Computed values

* Rb2SiO3 (Cmcm): r²SCAN volume 18 Å³ per atom [experiment: Rb2SiO3 (P21/c): volume = 19.01 Å³/atom (diffraction)]